First-principles data

Mg4ZnSn (P4/mmm) / LDA / electronic density of states near the Fermi level (within about 0.2 eV): 0.320 states/eV per atom
R-niobium pentoxide / HISS / volume: 13.7 Å³ per atom [expt.: volume = 14.64 Å³/atom (diffraction)]
defect chalcopyrite manganese thiogallate, -3% equibiaxial strain in (001) / SevenNet-0 (machine-learned potential) / volume: 21.9 Å³ per atom [expt.: unstrained MnGa2S4 (C2/c): volume = 20.77 Å³/atom (diffraction)]
CdSb2 (I4122), -1.5% equibiaxial strain in (110) / HSE06 / calculated band gap: 0.49 eV
TaSn3Se8 (P2/m) / r2SCAN+D3(BJ) / electronic density of states near the Fermi level (within about 0.4 eV): 0.193 states/eV per atom
kesterite Ag2ZnSnTe4 / r2SCAN+SOC / volume: 32.2 Å³ per atom
TaHfInC (P-3m1) / rev-vdW-DF2 / electronic density of states near the Fermi level (within about 0.2 eV): 0.264 states/eV per atom
AgSnSb (F-43m), +2.25% [001] uniaxial strain, lateral dimensions fixed / LDA (remark: without LO-TO splitting) / top zone-centre optical mode: 111 cm^-1
In7Zn2 (P-31m) / r2SCAN (remark: doubtful: it relaxed to a cell whose proportions differ from the given one's by over 8%) / electronic density of states near the Fermi level (within about 0.2 eV): 0.366 states/eV per atom
gallium selenide (P63/mmc) / LDA / electronic density of states near the Fermi level (within about 0.2 eV): 0.387 states/eV per atom / average Fermi velocity: 6.806 10⁵ m/s / energy relative to the R-3m phase: 221.7 meV per atom
BaCa2As2 (P-3m1) / PBEsol / total (electronic + ionic) dielectric constant: 15.7
MgNi2AuN (P4/mmm) / PBEsol / E_form: -0.26 eV per atom
Rb2Mg2PBi (P4mm) / r2SCAN / softest optical mode frequency at q = 0 (negative if unstable): 59.58 cm^-1 / mean phonon thermal conductivity κph at a temperature of 300 K: 2.251 W/(m·K) / κL perpendicular to c at 300 K: 2.948 W/(m·K) / lattice thermal conductivity κL along c at 300 K: 0.857 W/(m·K) / κl,avg (300 K, no isotope scattering): 2.273 W/(m·K)
MgHgZn2Te4 (P3m1) / PET-OMat-S (machine-learned potential) / C44: 13.88 GPa / Hill-averaged Poisson ratio: 0.313 / longitudinal sound velocity vl (polycrystalline): 3.251 km/s / vt (polycrystal): 1.698 km/s / Debye temperature from elastic constants: 177.1 K
Pd7Pb (I4/mmm) / HSE06 / volume: 15.8 Å³ per atom
IrNi5 (Cmmm), -2.25% equibiaxial strain in (010) / r2SCAN+rVV10 / magnetic moment: 0.77 μ_B/atom
KTlGe (P-6m2) / PBEsol / electronic density of states near the Fermi level (within about 0.2 eV): 0.138 states/eV per atom
PbZn3Se2Te2 (R3m), with the lattice vectors of HgZn3Se2Te2 / r2SCAN / calculated band gap: 0.94 eV
monoclinic double perovskite Sr2CrSbO6 (C2/m) / PBEsol / magnetic moment: 0.30 μ_B/atom
TiAl4 (I4/m) / r2SCAN / volume: 15.9 Å³ per atom
3R-tungsten disulfide, +4.5% biaxial strain in (0001), no Poisson relaxation / HSE06+D3(BJ) / calculated min. direct gap: 1.748 eV [expt.: unstrained WS2 (3R, R3m): smallest direct gap = 2.06 eV (77 K, A exciton transition energy, exciton binding not added)]
TaNbSi2C4 (P3m1), -4.5% biaxial strain in the (10-10) plane / HSE12s / volume: 11.4 Å³ per atom
Cs2MoOF5 (I4mm), -3.6% biaxial strain in (001), no Poisson relaxation / LDA / largest single-site spin moment (m_max): 0.812 μB / ΔE vs. the undeformed cell: 10.31 meV per atom / average in-plane stress (tensile positive): -2.775 GPa
AlBN2 (P-4m2), +2% biaxial strain in the (001) plane / LDA / ΔE vs. the undeformed cell: 9.823 meV per atom / average in-plane stress (tensile positive): 9.846 GPa